First-principles data

## TiIr in Cmmm, +1.5% biaxial strain in the (001) plane
HSE06 results
volume: 15.1 Å³ per atom
expt.: unstrained TiIr (P4/mmm): volume = 15.21 Å³/atom (diffraction)

## Hg1 Se1 in Pmmn
r2SCAN results
volume: 30.8 Å³ per atom
expt.: Hg1 Se1 (F-43m): volume = 28.07 Å³/atom (diffraction)

## F6 Tl2 Zr1 in P-3m1, under an applied pressure of 2.5 GPa
r2SCAN results
volume: 16.2 Å³ per atom

## Ag4 Au2 Nb1 S4 Se4 Ta1 in Pmm2
PET-MAD-S 1.6 (machine-learned potential) results
volume: 28.2 Å³ per atom

## Al1 As1 Ga4 Sb4 in I-4m2
r2SCAN results
volume: 27.7 Å³ per atom

## Cd3SeTe2 in P3m1
PET-OMat-S (machine-learned potential) results
volume: 34.1 Å³ per atom

## ordered Cd₀.₄Hg₀.₆Te in R3m, ε_biax = -2% in the (0001) plane
HISS results
volume: 33.8 Å³ per atom

## In4NAs3 in R3m, -2.4% biaxial strain in the (0001) plane
optB88-vdW results
volume: 25.6 Å³ per atom

## Nb4Au3 in P6/mmm
HSE06 results
volume: 17.7 Å³ per atom

## beta-ZnMoO₄, ε_biax = -1.5% in the (100) plane
PBEsol results
volume: 10.7 Å³ per atom
expt.: unstrained ZnMoO4 (P-1): volume = 14.27 Å³/atom (diffraction)

## N4 Si1 Sn1 Zn2 in I-4, ε_biax = +2% in the (001) plane
LDA results
volume: 11.6 Å³ per atom

## YMgB4 in P6/mmm, 1 + 1 superlattice
MS-PBEl results
volume: 10.9 Å³ per atom